First-principles data

Q: What does r²SCAN give for CsAuF2 (P4/mmm)?
A: The volume is 24.9 Å³/atom.

Task: estimate the r2SCAN+rVV10 result for PClF2 (No. 11).
Answer: formation energy -1.94 eV/atom

Task: estimate the r²SCAN result for PbNiLu (No. 216).
Answer: magnetic moment 0.00 μB/atom

Task: estimate the HSE06 result for GaCsCl4 (No. 62).
Answer: calculated least direct gap 6.15 eV

Task: estimate the a learned potential, quasi-harmonic to first order, on a structure that the potential relaxed and DFT didn't result for Zr5BBi3 (No. 193).
Answer: mean linear thermal expansion at 300 K by a learned potential 9.8 10⁻⁶/K, mean linear thermal expansion from 300 to 1000 K by a learned potential 10.2 10⁻⁶/K, mean Grüneisen parameter at 300 K by a learned potential 1.79, thermal pressure coefficient at 300 K by a learned potential 3.31 MPa/K, thermal expansion along a at 300 K by a learned potential 8.7 10⁻⁶/K and thermal expansion along b at 300 K by a learned potential 8.7 10⁻⁶/K

Q: What does PBEsol give for PtMg2Li (No. 225)?
A: The volume is 16.1 Å³/atom.

Q: What does r²SCAN give for Pd3CuO3 (No. 221)?
A: The magnetic moment is 0.15 μB/atom.

Q: What does PBEsol give for Ga2ZrMg (No. 123)?
A: The formation energy is -0.48 eV/atom.

Task: estimate the r2SCAN+rVV10 result for BeLiNaI4 (No. 82).
Answer: bulk modulus 11 GPa

Task: estimate the r2SCAN+rVV10 result for Cs2GeO3 (No. 64).
Answer: magnetic moment 0.00 μB/atom

When ZrCl4 (P2/c) is measured, the volume is 27.82 Å³/atom (diffraction).
Q: What does r2SCAN+rVV10 give for ZrCl4 (I41/amd)?
A: The volume is 22.5 Å³/atom.

Q: What does HSE06 give for spinel CdAl2O4 (Fd-3m)?
A: The magnetic moment is 0.00 μB/atom.

Task: estimate the r2SCAN+rVV10 result for MgIn2SnAs4 (I-42m).
Answer: magnetic moment 0.00 μB/atom

Task: estimate the r2SCAN with spin-orbit coupling result for CuAgLu2Te4 (No. 8).
Answer: band gap with spin-orbit coupling in r2SCAN 0.71 eV

Task: estimate the r²SCAN result for PbPdC2O6 (No. 2).
Answer: volume 13.3 Å³/atom

Q: What does r²SCAN give for Sn3In2Rh6B2 (No. 189)?
A: The density is 9.64 g/cm³, the energy above competing phases is 13 meV/atom, the cohesive energy is 5.05 eV/atom and the states at Fermi level is 0.29 per eV per atom.